Calculated properties

Task: estimate the r2SCAN meta-GGA result for YCr<sub>4</sub>Ni<sub>3</sub>O<sub>12</sub> (Im-3).
Answer: magnetic moment 0.75 Bohr magnetons per atom

Q: What does LAK give for MgGe<sub>2</sub>TiTe<sub>5</sub> (P3m1) (+2.25% shear strain between [1-100] and [0001])?
A: The magnetic moment is 0.03 Bohr magnetons per atom.

Q: What does LAK give for Nb2WVO8 (Cmm2)?
A: The magnetic moment is 0.24 Bohr magnetons per atom.

Task: estimate the DFT (PBE) result for Fe<sub>6</sub>Co<sub>6</sub>PtNi (P4mm) (-1.5% uniaxial strain along [100]).
Answer: magnetic moment 2.00 Bohr magnetons per atom

Task: estimate the DFT (PBE) result for Ba<sub>2</sub>LaCu<sub>3</sub>O<sub>6</sub> (P4/mmm) (on the lattice of Ba2LaAg3O6).
Answer: magnetic moment 0.00 Bohr magnetons per atom

Q: What does DFT (PBE) give for MgFeO<sub>2</sub> (R-3m) (-0.8% biaxial strain in the (0001) plane)?
A: The magnetic moment is 1.00 Bohr magnetons per atom.

Q: What does DFT (PBE) give for MnGaGe (P4/nmm) (+1% biaxial strain in the (100) plane)?
A: The magnetic moment is 0.68 Bohr magnetons per atom.
Experimentally, unstrained MnGaGe (P4/nmm) has a net moment of 0.553 μB/atom (at 4.2 K, from the saturation magnetisation).

Q: What does PBE+U give for NiSnO<sub>3</sub> (R-3)?
A: The magnetic moment is 0.00 Bohr magnetons per atom.

Task: estimate the revPBE result for CoNiO2 (R-3m) (-3.6% biaxial strain in the (0001) plane).
Answer: magnetic moment 0.25 Bohr magnetons per atom

Task: estimate the WC result for Sn<sub>2</sub>FeNbO<sub>6</sub> (P4/mmm) (at 1.5 GPa).
Answer: magnetic moment 0.35 Bohr magnetons per atom

Q: What does DFT (PBE) give for honeycomb Na<sub>2</sub>IrO<sub>3</sub> (-4.5% biaxial strain in the (001) plane)?
A: The magnetic moment is 0.17 Bohr magnetons per atom.

Q: What does rev-vdW-DF2 give for CrVSe<sub>2</sub>Te<sub>2</sub> (P-6m2) (+3% biaxial strain in the (0001) plane, other dimensions held)?
A: The magnetic moment is 0.48 Bohr magnetons per atom.

Q: What does WC give for Heusler Ni2MnSb (Fm-3m)?
A: The magnetic moment is 1.00 Bohr magnetons per atom.
Experimentally, it has a saturation moment per atom of 0.8175 μB (low-temperature magnetization).

Task: estimate the PBE+U result for Ti<sub>2</sub>CrMnO<sub>6</sub> (P1).
Answer: magnetic moment 0.10 Bohr magnetons per atom

Task: estimate the PBE+U result for Na<sub>2</sub>CrOF<sub>4</sub> (Cmcm).
Answer: magnetic moment 0.25 Bohr magnetons per atom

Task: estimate the PBE+D3(BJ) result for WReSe4 (P-6m2) (remark: doubtful).
Answer: magnetic moment 0.07 Bohr magnetons per atom

Task: estimate the DFT-LDA result for MoVSe<sub>4</sub> (P-6m2) (on the lattice of MoVS4).
Answer: magnetic moment 0.00 Bohr magnetons per atom

Task: estimate the r2SCAN meta-GGA result for L12 Ni<sub>3</sub>Si (on the lattice of Ni3Ge).
Answer: magnetic moment 0.03 Bohr magnetons per atom

Q: What does DFT (PBEsol) give for HfTiV<sub>2</sub>O<sub>8</sub> (Pm) (-1% biaxial strain in the (001) plane)?
A: The magnetic moment is 0.17 Bohr magnetons per atom.

Task: estimate the DFT-LDA result for Fe<sub>3</sub>Sn (Fm-3m).
Answer: magnetic moment 1.31 Bohr magnetons per atom
In experiments on Fe3Sn (P63/mmc), the net moment is 1.7 μB/atom (at 2 K, by SQUID magnetometry, on a single crystal).

Task: estimate the DFT (PBEsol) result for V<sub>6</sub>GaGe (Pm-3) (-1% biaxial strain in the (001) plane).
Answer: magnetic moment 0.00 Bohr magnetons per atom

Task: estimate the AM05 result for FeTaO<sub>2</sub>Se<sub>2</sub> (P2/m) (-0.75% uniaxial strain along [001]).
Answer: magnetic moment 0.00 Bohr magnetons per atom

Task: estimate the DFT (PBE) result for Sc<sub>3</sub>Zr<sub>2</sub>Co (P6<sub>3</sub>/mmc).
Answer: magnetic moment 0.00 Bohr magnetons per atom

Task: estimate the DFT (PBE) result for Fe<sub>2</sub>Pt<sub>3</sub>Ni (P2/m) (+4.5% shear strain between [001] and [010]).
Answer: magnetic moment 1.29 Bohr magnetons per atom